[MACE-MPA-0 (machine-learned potential)] YSc2GaN4 (space group P4/mmm): E_f = -1.32 eV atom⁻¹
[PET-OMat-S (machine-learned potential)] GeSi3O8 (space group P2/m, #10), +1% equibiaxial strain in (001): E_strain = 2.735 meV per atom, average in-plane stress (tensile positive) = 5.112 GPa
[DFT (PBE)] BiScO3 (space group R3c, #161), P = 3 GPa: a = 5.743 Å, c-axis lattice parameter = 14.38 Å, theoretical density = 7.322 g/cm^3, average nearest-neighbor distance = 2.118 Å, mean distance d_avg of the 6 nearest atoms from the Sc site = 2.128 Å
[DFT (PBEsol)] NaAgSe (space group P4/nmm, #129): volume = 21.2 Å³/atom
[DFT (PBE)] Sr2PbSnO6 (space group C2/m, #12), +4.5% equibiaxial strain in (001): volume = 15.4 Å³/atom
[PBE+SOC] Ag3Hg3Sn2 (space group Pmm2) (remark: doubtful: it includes the strain energy of another functional's geometry): E_f = -0.08 eV atom⁻¹
[GFN1-xTB (tight binding)] Ga3AlAs4 (space group R3m), +2% uniaxial strain along [1-100]: volume = 23.7 Å³/atom
[DFT (PBE)] BaSrZr2O6 (space group P4/mmm, #123), P = 8 GPa (remark: doubtful): hole effective mass (harmonic mean over directions) = 1.218 m_e
[PET-OMat-S (machine-learned potential)] C2Si3 (space group R-3m, #166): volume = 11.7 Å³/atom
[rSCAN] TaPtS4 (space group P2/m, #10): average DOS within approximately ±0.2 eV of the Fermi level = 0.551 states/eV per atom
[hybrid DFT (HSE06)] LiGaSe2 (space group R3m, #160), 50% unlike-species pairs, Pm ordering: calculated Eg = 0.92 eV; vs experiment: LiGaSe2 (Pna21): band gap = 3.34 eV (single crystal, 298 K)
[PBE+D3(BJ)] HfSSe (space group P3m1), +1.5% biaxial strain in the (0001) plane: softest optical mode frequency at q = 0 (negative if unstable) = 111.0 cm⁻¹
[DFT (PBE)] alpha-Sn (space group Fd-3m, #227): average DOS within approximately ±0.2 eV of the Fermi level = 0.077 states/eV per atom, arithmetic mean of the Voigt and Reuss shear moduli = 21.03 GPa, VRH-averaged elastic modulus E = 52.96 GPa, second-order elastic constant C11 = 56.35 GPa, second-order elastic constant C12 = 26.81 GPa, second-order elastic constant C44 = 26.64 GPa; vs experiment: C11 = 69 GPa (gray tin, 300 K), C12 = 29.3 GPa (gray tin), C44 = 36.2 GPa (inelastic neutron scattering); Sn (β (tetragonal), I41/amd): Young's modulus = 44 GPa; Sn (β, I41/amd): shear modulus = 18.4 GPa (293 K)
[RPBE] vacancy-ordered double perovskite Cs2PbCl6 (space group Fm-3m, #225), ε = +2.25% along [111], all other strain components zero: CBM effective mass = 0.74 m_e
[DFT (r2SCAN)] Hf2Ti3N5 (space group C2/m), +1.5% uniaxial strain along [001]: average DOS within approximately ±0.2 eV of the Fermi level = 0.381 states/eV per atom, E_strain = 2.639 meV per atom, uniaxial stress (tension positive) = 5.573 GPa
[PET-MAD-S 1.6 (machine-learned potential)] B2 CoAl, P = 2.5 GPa: volume = 11.1 Å³/atom
[PET-MAD-S 1.6 (machine-learned potential)] NbMoN2 (space group P-3m1, #164), +2.4% equibiaxial strain in (10-10): E_strain = 22.07 meV per atom, average in-plane stress (tensile positive) = 14.28 GPa
[DFT (PBE)] Ti2TaNbN4 (space group P2/m, #10), under +3.6% shear between [001] and [010]: average nearest-neighbor distance = 2.130 Å, minimum first-shell coordination distance d_min of Ti = 2.103 Å, maximum distance from Ti to its first-shell neighbors = 2.169 Å
[DFT (PBEsol)] CuAlO2 (space group P3m1) (remark: doubtful): average DOS within approximately ±0.2 eV of the Fermi level = 0.238 states/eV per atom
[optB88-vdW] PbSi3 (space group Fmm2, #42) (remark: doubtful): average DOS within approximately ±0.2 eV of the Fermi level = 0.069 states/eV per atom
[r²SCAN+D3(BJ)] Cu3Pb (space group P-6m2, #187) (remark: doubtful: it includes the strain energy of another functional's geometry): E_f = 0.41 eV atom⁻¹
[rev-vdW-DF2] PI3 (space group R-3, #148), ε = -1.5% along [1-100], all other strain components zero: calculated Eg = 1.87 eV
[DFT (LDA)] ZrSi2O6 (space group C222): CBM effective mass = 0.61 m_e
[DFT (r2SCAN)] Ca2AlBiO6 (space group Fm-3m), at 6 GPa (remark: doubtful): hole effective mass (harmonic mean over directions) = 0.955 m_e
[MACE-MPA-0 (machine-learned potential)] Zr4C3N (space group R-3m), +0.8% biaxial strain in the (10-10) plane: E_strain = 2.937 meV per atom, average in-plane stress (tensile positive) = 4.449 GPa
[DFT (PBEsol)] PtCuAl (space group P3m1), on the lattice of CoCuAl: ρ0λ along c = 6.741 10⁻¹⁶ Ω m²
[DFT (PBE)] GeSn2N4 (space group I-42d, #122), P = 4 GPa (remark: without LO-TO splitting): ω_max(Γ) = 743 cm⁻¹
[SevenNet-0 (machine-learned potential)] bismoclite (BiOCl) (space group P4/nmm): volume = 21.1 Å³/atom; vs experiment: volume = 18.59 Å³/atom (diffraction)
[MACE-MPA-0 (machine-learned potential)] Sn2GeSiO8 (space group Cmm2, #35): arithmetic mean of the Voigt and Reuss shear moduli = 115.8 GPa, VRH-averaged elastic modulus E = 291.1 GPa, Poisson's ratio (Voigt–Reuss–Hill average) = 0.257, longitudinal acoustic velocity (polycrystalline average) = 7.635 km/s, polycrystalline transverse sound velocity = 4.367 km/s, ΘD (elastic) = 657.2 K
[DFT (PBEsol)] Ba2ZrPbO6 (space group I4/m, #87), +1.6% equibiaxial strain in (001) (remark: doubtful): hole effective mass (harmonic mean over directions) = 2.400 m_e
[hybrid DFT (HSE06)] Lu2CH2 (space group I-4m2), on the lattice of Y2CH2: calculated smallest direct gap = 2.241 eV
[DFT (LDA)] In3Al3PAs5 (space group P3m1, #156), -3% equibiaxial strain in (0001): out-of-plane strain ε⊥ for the (0001) orientation = 1.824 %